Relaxed structures from a DFT study of interstitial Cu in PbZrO3 (Pbam)

They can include metastable forms and reference structures, such as a clean host or a free molecule. Learned potentials proposed many of the starting structures, and made any amorphous part.

A periodic cell (CuO96Pb32Zr32, charge -5), relaxed in r2SCAN:
161
Lattice="0 11.8259 -8.2202 0 -11.8259 -8.2202 -11.8314 0 -8.2202" pbc="T T T"
O -8.868 -0.018 -22.586
Zr -10.367 -1.509 -22.484
O -11.72 0.107 -22.363
O -9.734 -1.729 -20.503
Pb -10.729 1.545 -20.466
O -10.235 4.104 -20.534
O -11.805 -0.018 -18.837
O -5.859 0.052 -18.604
Zr -10.281 -1.473 -18.47
O -8.899 0.052 -18.488
Zr -7.452 1.445 -18.468
Zr -10.423 4.45 -18.478
Zr -10.426 -7.382 -18.45
Zr -7.342 -4.444 -18.431
O -6.09 -2.848 -18.339
O -11.667 2.783 -18.345
O -5.745 2.895 -18.267
O -8.71 3.08 -18.256
O -9.04 -3.088 -18.114
Pb -10.524 1.523 -16.477
Pb -4.738 1.553 -16.51
Pb -7.59 4.314 -16.455
Pb -7.635 -7.639 -16.401
O -10.059 -7.104 -16.419
O -7.704 -4.83 -16.423
Pb -10.065 -4.355 -16.384
Pb -7.06 -1.385 -16.35
O -4.643 -1.33 -16.438
O -10.586 -1.141 -16.416
O -7.171 1.23 -16.409
O -10.164 4.757 -16.442
O -7.593 7.141 -16.434
Pb -10.12 7.516 -16.43
Pb -10.552 -10.479 -16.296
O -5.893 3.069 -14.927
O -5.993 -2.968 -14.757
O -9.025 -3.081 -14.655
O -8.694 3.141 -14.735
O -2.824 3.068 -14.729
O -9.081 8.72 -14.659
O -11.696 -8.949 -14.586
O -3.111 -3.129 -14.62
O -11.589 2.783 -14.498
Zr -7.478 -10.388 -14.393
O -8.699 -8.69 -14.437
Zr -10.43 -7.366 -14.375
Zr -4.484 -7.361 -14.396
Zr -7.314 -4.444 -14.383
Zr -4.365 -1.509 -14.38
Zr -10.243 -1.428 -14.368
O -2.876 -0.065 -14.447
Zr -1.517 1.518 -14.445
Zr -10.383 4.463 -14.406
Zr -4.513 4.489 -14.387
Zr -7.359 7.389 -14.394
O -5.986 -0.128 -14.296
O -8.864 0.071 -14.265
Zr -7.383 1.577 -14.274
O -6.133 9.018 -14.346
O -11.827 -5.893 -14.213
O -5.922 -5.94 -14.189
O -5.869 6.002 -14.212
O -2.875 5.859 -14.06
O -2.91 -5.984 -14.009
O -8.904 -5.901 -13.984
O -8.894 5.943 -13.982
Pb -4.795 -10.165 -12.391
Pb -7.749 -7.371 -12.394
O -1.638 -4.096 -12.354
O -4.794 -1.998 -12.387
Cu -2.876 0.137 -12.361
Pb -5.067 1.383 -12.353
O -1.345 1.761 -12.353
O -4.241 4.18 -12.357
Pb -4.09 7.533 -12.443
Pb -7.306 10.187 -12.352
O -7.209 -10.142 -12.309
O -4.206 -7.796 -12.301
Pb -1.782 -7.334 -12.34
Pb -10.015 -4.438 -12.31
Pb -4.153 -4.354 -12.257
O -7.556 -4.165 -12.341
O -10.478 -1.781 -12.304
Pb -1.018 -1.624 -12.271
Pb -7.105 -1.273 -12.349
Pb -10.454 1.631 -12.331
O -8.115 1.971 -12.318
O -10.196 4.086 -12.323
Pb -1.81 4.525 -12.343
Pb -10.035 7.359 -12.304
O -7.652 7.819 -12.286
O -4.414 10.086 -12.324
Pb -7.748 4.409 -12.191
O -8.93 5.968 -10.682
O -2.876 -5.961 -10.641
O -8.883 -5.91 -10.631
O -2.896 5.818 -10.577
O -5.853 -5.84 -10.462
O -0.002 -5.897 -10.413
Zr -4.338 -1.326 -10.368
O -5.957 5.877 -10.393
O -0.007 5.909 -10.446
Zr -1.507 -10.349 -10.286
Zr -4.468 -7.317 -10.253
Zr -7.332 -4.409 -10.292
Zr -1.414 -4.414 -10.269
Zr -10.294 -1.457 -10.253
O -8.844 -0.015 -10.293
Zr -1.62 1.361 -10.264
Zr -7.424 1.462 -10.33
Zr -4.5 4.448 -10.322
Zr -1.432 7.378 -10.267
Zr -4.38 10.409 -10.292
O -3.2 -3.111 -10.211
O -0.137 -2.821 -10.166
O -5.744 2.807 -10.234
O -6.133 -2.758 -10.144
O -11.621 2.802 -10.149
O -8.632 3.227 -10.081
O -9.062 -3.095 -10.04
O -2.813 3.007 -9.978
O -3.131 8.714 -10.036
O -0.123 8.933 -9.977
O -2.791 -8.764 -9.938
O -5.885 0.018 -9.63
O -2.99 0.003 -9.47
Pb -4.222 -4.12 -8.255
Pb -7.04 -1.499 -8.289
Pb -4.655 1.462 -8.268
Pb -1.797 4.375 -8.29
Pb -1.209 10.348 -8.281
O -1.112 -10.655 -8.231
Pb -1.806 -7.394 -8.207
O -4.137 -7.004 -8.232
O -1.763 -4.612 -8.23
O -4.573 -1.753 -8.176
O -10.619 -1.12 -8.199
O -1.018 1.17 -8.201
O -7.386 1.66 -8.21
O -4.199 4.72 -8.225
O -1.793 7 -8.22
Pb -4.211 7.545 -8.246
Pb -1.311 -1.283 -8.068
O -0.088 8.874 -6.603
O -2.768 3.065 -6.439
O -0.109 -2.852 -6.279
Zr -1.393 -4.406 -6.175
O -3.178 -3.177 -6.226
O -2.863 -0.065 -6.241
O -5.845 0.064 -6.198
Zr -1.421 7.353 -6.19
Zr -4.395 -1.428 -6.143
Zr -1.482 1.51 -6.14
O -5.746 2.865 -6.142
O -0.013 5.882 -5.981
O -0.045 -0.083 -5.856
O -1.637 -4.139 -4.088
Pb -1.097 -1.405 -4.141
O -1.548 1.728 -4.111
O -0.047 -0.085 -2.338
O -2.91 -0.017 -2.065

A periodic cell (CuO96Pb32Zr32, charge -4, atomic moments summing to 0.6 μB), relaxed in r2SCAN:
161
Lattice="0 11.8259 -8.2202 0 -11.8259 -8.2202 -11.8314 0 -8.2202" pbc="T T T"
Zr -10.378 -1.507 -22.494
O -11.678 0.153 -22.382
O -9.75 -1.76 -20.515
Pb -10.722 1.561 -20.495
O -10.215 4.091 -20.538
O -11.782 -0.004 -18.826
O -11.825 -5.903 -18.668
O -5.81 0.108 -18.687
Zr -10.411 -7.387 -18.451
Zr -7.343 -4.416 -18.455
Zr -10.292 -1.464 -18.481
O -8.816 -0.028 -18.495
O -2.935 -0.007 -18.467
Zr -7.447 1.447 -18.479
Zr -10.433 4.46 -18.483
O -6.127 -2.793 -18.391
O -11.678 2.81 -18.31
O -8.712 3.069 -18.262
O -9.081 -3.135 -18.162
O -5.754 2.894 -18.242
Pb -4.753 1.514 -16.467
Pb -10.556 1.557 -16.468
O -10.083 -7.064 -16.433
O -7.684 -4.751 -16.427
Pb -10.094 -4.325 -16.403
Pb -7.165 -1.377 -16.352
O -4.739 -1.322 -16.416
O -10.59 -1.236 -16.436
O -7.135 1.175 -16.426
Pb -7.615 4.292 -16.425
O -10.138 4.746 -16.444
O -7.574 7.107 -16.431
Pb -10.167 7.545 -16.437
Pb -10.538 -10.501 -16.3
O -5.903 3.04 -14.857
O -8.724 3.081 -14.745
O -2.806 3.102 -14.716
O -9.099 8.694 -14.672
O -11.707 -8.912 -14.583
O -9.094 -3.131 -14.584
O -3.181 -3.145 -14.583
O -8.719 -8.724 -14.49
O -6.178 -2.792 -14.533
O -2.814 -0.107 -14.453
O -11.634 2.814 -14.527
Zr -7.474 -10.406 -14.398
Zr -10.417 -7.368 -14.399
Zr -4.479 -7.373 -14.373
Zr -7.329 -4.484 -14.411
Zr -4.381 -1.451 -14.379
Zr -10.269 -1.423 -14.389
O -8.799 -0.033 -14.405
Zr -1.512 1.53 -14.439
Zr -10.395 4.463 -14.403
Zr -4.514 4.488 -14.395
Zr -7.361 7.404 -14.4
Zr -7.408 1.517 -14.274
O -6.123 9.014 -14.346
O -8.843 11.774 -14.346
O -11.8 -5.867 -14.176
O -5.868 -5.873 -14.169
O -5.872 0.043 -14.217
O -11.824 5.909 -14.215
O -5.863 6.003 -14.178
O -2.894 -5.989 -13.97
O -8.869 -5.903 -13.959
O -8.849 5.893 -13.97
O -2.901 5.878 -13.998
Pb -4.116 7.503 -12.472
Pb -7.763 -7.438 -12.368
Pb -10.063 -4.412 -12.399
O -1.646 -4.072 -12.354
Cu -2.871 0.143 -12.36
Pb -4.939 1.575 -12.356
Pb -7.334 10.212 -12.358
Pb -4.784 -10.27 -12.331
O -7.199 -10.086 -12.32
O -4.23 -7.81 -12.307
Pb -1.783 -7.359 -12.284
Pb -4.123 -4.381 -12.289
O -7.589 -4.043 -12.336
O -4.795 -1.895 -12.349
O -10.427 -1.758 -12.305
Pb -7.098 -1.721 -12.333
Pb -1.034 -1.635 -12.276
Pb -10.495 1.632 -12.281
O -8.128 1.775 -12.339
O -1.275 1.782 -12.349
O -10.161 4.052 -12.335
O -4.274 4.135 -12.329
Pb -1.808 4.506 -12.328
Pb -10.037 7.393 -12.287
O -7.661 7.821 -12.302
O -4.362 10.108 -12.324
Pb -7.748 4.474 -12.247
O -8.88 -5.912 -10.656
O -2.893 -5.946 -10.672
O -8.891 5.935 -10.71
O -2.911 5.857 -10.608
O -5.868 -5.866 -10.504
Zr -4.253 -1.329 -10.353
Zr -7.402 1.484 -10.393
O -5.936 5.936 -10.425
O -0.029 5.904 -10.441
Zr -1.515 -10.365 -10.285
Zr -4.481 -7.34 -10.254
Zr -7.36 -4.485 -10.258
Zr -1.41 -4.424 -10.264
Zr -10.284 -1.439 -10.258
Zr -1.617 1.37 -10.267
Zr -4.5 4.499 -10.284
Zr -1.44 7.391 -10.278
Zr -4.4 10.391 -10.292
O -3.173 -3.113 -10.161
O -6.148 -2.812 -10.187
O -0.136 -2.834 -10.227
O -8.849 0.001 -10.235
O -11.622 2.807 -10.192
O -8.65 3.182 -10.072
O -2.773 -8.734 -9.976
O -9.028 -3.058 -9.988
O -5.932 -0.052 -9.988
O -5.794 2.929 -10.007
O -2.823 3.019 -9.965
O -3.126 8.74 -9.985
O -0.107 8.924 -9.972
O -2.949 -0.007 -9.455
Pb -7.078 -1.477 -8.441
Pb -4.236 -4.12 -8.256
Pb -1.782 4.362 -8.27
Pb -1.216 10.356 -8.303
O -1.121 -10.605 -8.229
Pb -1.785 -7.428 -8.222
O -4.14 -7 -8.226
O -1.739 -4.653 -8.226
O -4.635 -1.689 -8.204
O -10.63 -1.12 -8.191
O -1.019 1.168 -8.202
O -7.32 1.54 -8.221
Pb -4.722 1.511 -8.249
Pb -7.575 4.121 -8.218
O -4.166 4.802 -8.209
O -1.831 7.011 -8.213
Pb -4.179 7.517 -8.235
Pb -1.356 -1.273 -8.064
O -0.105 8.876 -6.616
O -2.822 3.023 -6.499
O -3.189 -3.177 -6.276
O -2.83 -0.115 -6.253
O -5.785 2.912 -6.287
Zr -1.406 -4.417 -6.172
O -0.152 -2.837 -6.218
Zr -4.421 -1.436 -6.15
Zr -1.428 7.352 -6.183
O -5.806 0.104 -6.092
Zr -1.502 1.5 -6.146
O -0.022 -0.06 -5.873
Pb -1.118 -1.436 -4.178
O -1.65 -4.09 -4.082
O -1.577 1.715 -4.12
O -0.056 -0.08 -2.32

A periodic cell (CuO48Pb16Zr16, charge +3), relaxed in HSE06:
81
Lattice="-5.9157 0 8.2202 5.9157 0 8.2202 0 11.8259 0" pbc="T T T"
O 0.013 2.943 1.592
O -0.212 9.028 1.932
Zr -1.422 7.37 2.05
Zr -1.457 1.51 2.117
Zr 1.449 4.442 2.11
O -0.082 5.863 2.303
O 0.036 0.057 2.424
Pb -1.115 10.324 4.042
O -1.272 1.897 4.132
O 1.223 4.047 4.129
Pb 1.83 7.434 4.064
O -1.698 7.671 4.121
O 1.333 10.018 4.1
Pb 1.211 1.38 4.233
Pb -1.287 4.608 4.214
O -0.007 0.014 5.809
O -2.953 5.839 5.934
O -0.071 5.889 5.923
O 2.886 5.956 5.945
O 2.924 0.038 6.079
Zr -1.592 1.465 6.112
Zr 1.55 4.468 6.108
Zr 1.525 10.331 6.122
O -2.923 11.784 6.075
Zr -1.412 7.407 6.159
Zr -4.364 10.376 6.182
O -3.171 8.708 6.349
O -3.019 2.937 6.415
O 0.021 2.923 6.403
O 3.046 3.019 6.384
O 2.769 8.748 6.378
O -0.179 9.008 6.424
Pb 2.077 1.08 8.222
O 4.43 1.167 8.218
O -1.145 1.494 8.219
Pb -4.541 1.703 8.215
Cu 0.045 2.91 8.22
Pb 4.478 4.19 8.229
O 1.202 4.356 8.218
Pb -2.034 4.719 8.181
O -4.324 4.791 8.22
O -1.792 7.119 8.218
O 4.244 7.237 8.218
Pb 1.851 7.53 8.228
Pb -4.19 7.561 8.219
Pb 4.739 10.204 8.221
Pb -1.112 10.31 8.228
O -4.735 10.518 8.217
O 1.273 10.607 8.219
O -3.013 2.942 10.034
O 0.033 2.912 10.035
O 3.049 3.022 10.045
O -0.169 8.997 10.006
O -3.158 8.722 10.074
O 2.772 8.75 10.062
Zr -1.592 1.466 10.325
Zr 1.549 4.471 10.327
Zr -1.414 7.402 10.278
Zr 1.523 10.333 10.317
Zr -4.361 10.373 10.256
O 2.919 0.044 10.355
O -2.926 11.789 10.361
O -2.97 5.862 10.537
O -0.076 5.883 10.517
O 2.883 5.958 10.465
O -0.009 0.007 10.623
Pb 1.206 1.385 12.2
Pb -1.299 4.608 12.214
O -1.265 1.893 12.305
O 1.232 4.046 12.307
O -1.691 7.685 12.316
O 1.331 10.005 12.337
Pb 1.828 7.456 12.381
Pb -1.123 10.315 12.403
O 0.039 0.056 14.014
O -0.079 5.869 14.132
Zr -1.459 1.509 14.321
Zr 1.436 4.443 14.321
Zr -1.425 7.371 14.388
O -0.218 9.032 14.505
O 0.013 2.941 14.846

A periodic cell (CuO48Pb16Zr16, charge +2, net moment 1 μB), relaxed in HSE06:
81
Lattice="-5.9157 0 8.2202 5.9157 0 8.2202 0 11.8259 0" pbc="T T T"
O -0.141 8.998 1.836
O 0.174 2.829 1.88
Zr 1.41 4.49 2.028
Zr -1.406 7.396 2.074
O 0.01 5.937 2.195
O -0.064 11.795 2.39
Cu 2.954 0.009 4.108
O -1.377 1.836 4.109
Pb 0.93 1.791 4.107
O 1.605 4.125 4.108
Pb -1.85 4.504 4.1
Pb 1.853 7.383 4.114
O -1.658 7.714 4.109
O 1.667 10.295 4.109
Pb -1.273 10.558 4.113
O 2.962 5.916 5.744
O -2.952 5.914 5.821
O -0.06 11.799 5.828
O -2.957 0.003 5.873
O 0.02 5.945 6.022
O 2.958 0.004 6.056
Zr -1.403 7.395 6.144
Zr -1.562 1.472 6.187
Zr 4.436 1.514 6.202
Zr 1.411 4.488 6.189
Zr 1.478 10.326 6.204
Zr -4.36 10.367 6.187
O 0.17 2.832 6.338
O -2.827 3.051 6.434
O 3.13 3.094 6.423
O 2.772 8.737 6.415
O -3.108 8.774 6.417
O -0.146 9.003 6.377
O -1.221 1.141 8.204
O 4.694 1.142 8.234
Pb 1.196 1.563 8.178
Pb -1.8 4.374 8.192
Pb 4.117 4.372 8.242
O -4.157 4.766 8.217
O 1.759 4.763 8.22
O -1.762 7.086 8.216
O 4.154 7.082 8.221
Pb -4.121 7.463 8.194
Pb 1.796 7.46 8.246
Pb 4.715 10.276 8.186
O -4.7 10.695 8.202
O 1.214 10.695 8.234
Pb -4.718 1.566 8.253
Pb -1.199 10.279 8.259
O -2.781 3.099 10.015
O 3.097 3.06 10.011
O -3.138 8.744 10.02
O 2.817 8.783 10.011
O 0.137 2.845 10.052
O -0.179 9.014 10.101
Zr -1.48 1.514 10.234
Zr 4.355 1.471 10.249
Zr -1.414 7.352 10.249
Zr -4.437 10.326 10.233
Zr 1.401 4.445 10.293
Zr 1.558 10.366 10.251
O -2.96 0.008 10.38
O -0.013 5.905 10.412
O 0.061 0.049 10.61
O 2.953 0.008 10.563
O 2.957 5.921 10.616
O -2.959 5.921 10.692
Pb 1.282 1.273 12.324
O -1.679 1.55 12.328
O 1.656 4.125 12.329
Pb -1.859 4.456 12.324
Pb 1.848 7.343 12.338
O -1.605 7.717 12.329
Pb -0.939 10.05 12.329
O 1.368 10.004 12.328
O 0.064 0.052 14.045
O -0.004 5.913 14.245
Zr 1.403 4.444 14.363
Zr -1.412 7.351 14.409
O 0.132 2.849 14.608
O -0.184 9.018 14.555

A periodic cell (CuO48Pb16Zr16, charge +1), relaxed in HSE06:
81
Lattice="-5.9157 0 8.2202 5.9157 0 8.2202 0 11.8259 0" pbc="T T T"
O -0.185 9 1.772
O 0.182 2.836 1.881
Zr 1.414 4.493 2.035
Zr -1.417 7.395 2.058
O 0.012 5.946 2.171
O -0.036 11.818 2.399
Pb 0.933 1.746 4.105
O -1.396 1.82 4.109
O 1.624 4.15 4.108
Pb -1.853 4.485 4.102
Pb 1.816 7.413 4.116
O -1.622 7.735 4.109
O 1.218 9.932 4.108
Pb -1.164 10.435 4.11
O -2.946 5.909 5.792
O 2.985 5.89 5.817
O -0.034 11.819 5.819
O -2.969 0.013 6.029
O 2.957 0 6.028
O 0.021 5.953 6.045
Zr 1.488 10.345 6.15
Zr -1.573 1.466 6.182
Zr 4.441 1.514 6.197
Zr 1.415 4.491 6.18
Zr -1.416 7.393 6.161
Zr -4.357 10.374 6.192
O 0.178 2.839 6.338
O 2.749 8.728 6.339
O -2.8 3.079 6.429
O 3.13 3.074 6.412
O -3.139 8.745 6.396
O -0.189 9.003 6.444
O -1.189 1.169 8.206
O 4.726 1.169 8.232
Pb 1.194 1.557 8.169
Pb -1.794 4.381 8.215
Pb 4.122 4.381 8.219
O -4.145 4.769 8.217
O 1.771 4.768 8.22
O -1.785 7.103 8.222
O 4.131 7.102 8.215
Pb -4.142 7.477 8.229
Pb 1.774 7.477 8.212
Pb -1.177 10.279 8.244
Pb 4.739 10.278 8.199
O -4.718 10.645 8.228
O 1.198 10.645 8.208
Pb -4.72 1.558 8.263
O 0.168 2.847 10
O -2.78 3.08 10.027
O 3.122 3.086 10.012
O 2.782 8.751 10.038
O -3.161 8.735 10.094
O -0.189 9.007 10.101
Zr -1.474 1.514 10.24
Zr 1.559 10.374 10.246
Zr 4.342 1.466 10.255
Zr 1.414 4.45 10.283
Zr -1.417 7.346 10.259
Zr -4.426 10.346 10.288
O -2.959 0.003 10.409
O 2.945 0.015 10.407
O 0.004 5.911 10.399
O 0.039 0.028 10.596
O -2.938 5.896 10.621
O 2.964 5.915 10.645
Cu -2.847 0.154 12.329
Pb 1.159 1.343 12.329
O -1.34 1.796 12.329
O 1.639 4.1 12.328
Pb -1.844 4.474 12.323
Pb 1.854 7.377 12.334
O -1.605 7.679 12.329
O 1.369 10.039 12.328
Pb -0.963 10.068 12.332
O 0.04 0.028 14.06
O 0.012 5.917 14.258
Zr 1.416 4.449 14.373
Zr -1.416 7.343 14.399
O -0.193 9.01 14.554
O 0.165 2.849 14.658

A periodic cell (CuO48Pb16Zr16, net moment 1 μB), relaxed in HSE06:
81
Lattice="-5.9157 0 8.2202 5.9157 0 8.2202 0 11.8259 0" pbc="T T T"
O 0.127 2.903 1.795
O -0.23 9.04 1.863
Zr 1.418 4.496 2.03
Zr -1.415 7.4 2.055
O 0.049 5.981 2.178
O 0.011 0.041 2.408
O -1.906 1.636 4.109
Pb 0.948 1.748 4.104
O 1.676 4.163 4.108
Pb -1.855 4.462 4.092
Pb 1.815 7.449 4.113
O -1.64 7.738 4.11
O 1.241 9.934 4.109
Pb -1.148 10.369 4.117
O 0.016 0.045 5.812
O -2.889 5.852 5.778
O 3.033 5.86 5.834
O 0.066 5.993 6.043
Zr -1.57 1.457 6.142
Zr 1.507 10.365 6.144
O 3.068 11.72 6.099
Zr 4.45 1.496 6.201
Zr 1.421 4.493 6.186
Zr -1.41 7.396 6.164
Zr -4.367 10.373 6.206
O -2.891 11.735 6.215
O -3.195 8.679 6.347
O 2.711 8.691 6.313
O -0.239 9.048 6.347
O 0.119 2.909 6.427
O -2.844 3.035 6.504
O 3.101 3.034 6.459
O -1.173 1.135 8.212
O 4.741 1.137 8.226
Pb -4.721 1.576 8.245
Pb 1.194 1.573 8.184
Pb -1.787 4.345 8.208
Pb 4.132 4.344 8.223
O -4.147 4.819 8.216
O 1.77 4.815 8.221
O 4.136 7.149 8.218
O -1.781 7.152 8.217
Pb -4.151 7.479 8.24
Pb 1.767 7.478 8.201
Pb 4.7 10.345 8.217
Pb -1.217 10.354 8.221
O -4.746 10.57 8.247
O 1.168 10.572 8.19
O 3.087 3.051 9.946
O 0.152 2.882 9.984
O -2.805 3.045 9.982
O -3.199 8.698 10.125
O 2.734 8.694 10.077
Zr -1.466 1.496 10.236
O -0.218 9.033 10.152
Zr 1.549 10.37 10.232
O 3.009 11.75 10.224
Zr 4.346 1.454 10.292
Zr 1.42 4.468 10.273
Zr -1.414 7.361 10.259
Zr -4.409 10.365 10.295
O -2.85 11.723 10.334
O 0.041 5.951 10.399
O 0.099 0.063 10.561
O -2.894 5.869 10.605
O 3.015 5.861 10.659
Cu -2.848 0.29 12.328
Pb 1.25 1.405 12.32
O -1.33 1.776 12.329
O 1.653 4.067 12.328
Pb -1.849 4.484 12.319
Pb 1.86 7.44 12.345
O -1.62 7.695 12.33
Pb -0.975 10.103 12.328
O 1.391 10.077 12.329
O 0.109 0.071 14.099
O 0.06 5.966 14.256
Zr 1.424 4.466 14.381
Zr -1.412 7.357 14.399
O -0.224 9.038 14.505
O 0.141 2.893 14.679

A periodic cell (CuO48Pb16Zr16, charge -1), relaxed in HSE06 with forces of up to 0.12 eV/Å left:
81
Lattice="-5.9157 0 8.2202 5.9157 0 8.2202 0 11.8259 0" pbc="T T T"
O 0.135 2.927 1.734
O -0.244 9.057 1.95
Zr 1.437 4.499 2.008
Zr -1.406 7.402 2.023
Zr -1.539 1.47 2.174
O 0.053 5.98 2.159
O 0.031 0.029 2.316
O -2.29 1.38 4.093
Pb 0.864 1.747 4.1
O 1.638 4.131 4.098
Pb -1.858 4.526 4.103
Pb 1.814 7.473 4.093
O -1.645 7.74 4.096
O 1.313 9.954 4.093
Pb -1.138 10.25 4.056
O -2.896 5.874 5.755
O 3.029 5.869 5.788
O 0.025 0.028 5.899
Zr -1.539 1.471 6.016
O 0.046 5.976 6.035
Zr 1.536 10.393 6.125
Zr 4.432 1.497 6.201
Zr 1.434 4.502 6.186
Zr -1.407 7.411 6.165
Zr -4.363 10.408 6.198
O 3.142 11.673 6.154
O -3.179 8.694 6.336
O 2.712 8.68 6.305
O -0.22 9.037 6.263
O -2.816 11.683 6.321
O -2.811 3.06 6.421
O 0.137 2.932 6.47
O 3.123 3.065 6.471
Pb -1.263 10.503 8.089
O -1.188 1.188 8.171
O 4.729 1.18 8.243
Pb -4.746 1.583 8.213
Pb 1.166 1.58 8.198
Pb -1.759 4.302 8.159
O -4.139 4.823 8.19
O 1.783 4.829 8.223
O -1.775 7.166 8.209
O 4.145 7.174 8.204
Pb -4.147 7.534 8.216
Pb 1.76 7.546 8.188
O -4.728 10.481 8.247
O 1.201 10.477 8.168
Pb 4.155 4.3 8.251
Pb 4.641 10.503 8.299
O -2.796 3.062 9.942
O 0.13 2.932 9.958
O 3.101 3.056 9.986
O -3.212 8.677 10.104
O 2.724 8.68 10.094
O 3.123 11.656 10.102
Zr -1.482 1.5 10.212
Zr -1.411 7.391 10.242
O -0.198 9.034 10.238
Zr 1.547 10.409 10.215
Zr 1.416 4.489 10.261
Zr -4.369 10.395 10.28
O -2.769 11.673 10.258
O 0.165 0.141 10.43
O 0.052 5.982 10.413
O -2.886 5.868 10.625
O 3.024 5.875 10.665
Cu -2.935 0.44 12.315
Pb 1.235 1.483 12.323
O -1.348 1.748 12.317
O 1.644 4.095 12.316
Pb -1.863 4.491 12.319
Pb 1.853 7.492 12.298
O -1.662 7.74 12.315
Pb -1.003 10.088 12.327
O 1.418 10.182 12.318
O 0.149 0.125 14.198
O 0.04 5.97 14.222
Zr 1.415 4.492 14.371
Zr -1.413 7.388 14.39
O -0.196 9.03 14.387
O 0.136 2.921 14.674

A periodic cell (CuO48Pb16Zr16, charge -2, net moment 1 μB), relaxed in HSE06:
81
Lattice="-5.9157 0 8.2202 5.9157 0 8.2202 0 11.8259 0" pbc="T T T"
O 0.102 2.946 1.777
Zr 1.403 4.515 2.037
O -0.184 8.973 1.982
Zr -1.503 1.513 2.145
O 0.036 5.974 2.219
O 0.046 0.023 2.253
Pb 1.774 7.525 4.01
O -2.153 1.588 4.084
O 1.674 4.098 4.097
Pb -1.859 4.555 4.112
O -1.694 7.74 4.098
O 1.188 9.876 4.085
Pb -1.162 10.143 4.098
Pb 0.955 1.656 4.194
O 3.025 5.838 5.82
O -2.932 5.859 5.759
O 0.03 0.019 5.926
O -0.02 5.932 5.989
Zr 1.649 10.523 6.037
Zr -1.546 1.498 6.081
Zr 4.345 1.424 6.154
Zr 1.407 4.526 6.167
Zr -1.427 7.401 6.179
Zr -4.365 10.433 6.189
O -3.189 8.671 6.299
O 2.792 8.778 6.299
O -0.218 9.009 6.255
O -2.903 11.799 6.291
O 0.156 2.9 6.37
O -2.807 3.077 6.448
O 3.102 3.022 6.456
O 3.008 0.004 6.852
Pb -1.126 10.466 8.097
O -1.174 1.239 8.154
O 4.827 1.255 8.24
Pb 1.299 1.621 8.199
Pb -4.734 1.662 8.22
Pb -1.833 4.346 8.21
Pb 4.098 4.315 8.212
O -4.209 4.718 8.191
O 1.732 4.738 8.205
O 4.212 7.138 8.189
O -1.779 7.194 8.208
Pb -4.218 7.722 8.243
Pb 1.661 7.818 8.158
O -4.573 10.293 8.245
O 1.223 10.317 8.159
Pb 4.499 10.645 8.332
O 3.072 3.012 9.91
O -2.809 3.048 9.962
O 2.777 8.722 10.012
O 3.111 11.721 10.044
O 0.147 2.931 10.057
O -0.115 8.948 10.112
Zr -1.441 1.522 10.172
Zr 1.413 4.529 10.245
Zr -1.405 7.399 10.242
Zr 4.476 7.408 10.21
O -3.196 8.672 10.174
O -2.819 11.761 10.189
Zr -4.385 10.421 10.29
Zr 1.534 10.43 10.274
O 0.154 0.096 10.361
O 0.005 5.941 10.428
O -2.887 5.832 10.57
O 3.038 5.829 10.632
Cu -2.851 0.26 12.2
Pb 1.254 1.621 12.349
O -1.324 1.682 12.287
O 1.662 4.039 12.307
Pb -1.863 4.504 12.296
O -1.704 7.712 12.305
O 1.713 10.156 12.312
Pb 1.813 7.602 12.41
Pb -1.089 10.086 12.451
O -0.001 5.916 14.171
O -0.004 11.769 14.194
O -0.115 8.925 14.319
Zr 1.391 4.489 14.368
Zr -1.437 7.367 14.398
O 0.177 2.818 14.534

A periodic cell (CuO48Pb16Zr16, charge -3), relaxed in HSE06:
81
Lattice="-5.9157 0 8.2202 5.9157 0 8.2202 0 11.8259 0" pbc="T T T"
O 0.118 2.928 1.801
Zr 1.41 4.519 2.041
O -0.189 8.972 1.968
O 0.051 0.022 2.153
Zr -1.504 1.509 2.194
O 0.016 5.948 2.232
Pb 1.794 7.546 4.04
O -2.264 1.576 4.092
O 1.646 4.057 4.096
Pb -1.855 4.559 4.105
O -1.689 7.756 4.103
O 1.165 9.92 4.077
Pb -1.224 10.112 4.085
Pb 0.942 1.671 4.177
O -2.945 5.866 5.735
O 3.009 5.856 5.777
Zr -1.528 1.507 6.039
O -0.026 5.912 5.986
Zr 1.702 10.519 6.024
Zr 4.328 1.407 6.144
O 0.048 11.822 6.052
Zr 1.417 4.516 6.166
Zr -1.433 7.381 6.193
Zr -4.36 10.428 6.167
O 0.163 2.9 6.345
O -3.161 8.667 6.33
O 2.789 8.759 6.294
O -0.212 8.982 6.276
O -2.852 11.764 6.314
O -2.794 3.093 6.41
O 3.136 3.051 6.425
O 2.961 0.067 6.896
Pb -1.099 10.528 7.98
O -1.224 1.344 8.146
O 4.783 1.317 8.246
Pb -4.78 1.641 8.236
Pb 1.259 1.568 8.227
Pb -1.826 4.301 8.188
Pb 4.103 4.273 8.21
O -4.219 4.702 8.188
O 1.729 4.71 8.205
O -1.778 7.146 8.212
O 4.272 7.13 8.179
Pb -4.242 7.765 8.23
Pb 1.589 7.868 8.189
O -4.522 10.255 8.23
O 1.305 10.265 8.173
Pb 4.437 10.679 8.401
O 3.093 3.03 9.946
O -2.81 3.056 9.965
O 2.803 8.725 10.014
O -0.035 8.852 10.024
O 0.141 2.932 10.093
O 3.108 11.706 10.064
O 0.182 0.129 10.235
Zr -1.473 1.523 10.177
Zr 1.405 4.526 10.241
Zr -1.41 7.399 10.241
Zr 4.474 7.399 10.187
O -3.181 8.676 10.172
O -2.818 11.755 10.196
Zr -4.383 10.412 10.283
Zr 1.477 10.397 10.332
O -0.019 5.913 10.447
O -2.906 5.838 10.613
O 3.008 5.858 10.659
Cu -2.897 0.239 12.237
O -1.335 1.659 12.279
Pb 1.242 1.664 12.341
O 1.657 4.037 12.306
Pb -1.855 4.499 12.318
O -1.698 7.759 12.297
O 1.954 10.148 12.328
Pb 1.816 7.598 12.389
Pb -1.096 10.188 12.449
O -0.018 5.901 14.147
O 0.015 11.788 14.233
O -0.087 8.92 14.336
Zr 1.385 4.493 14.368
Zr -1.431 7.393 14.39
O 0.177 2.824 14.523
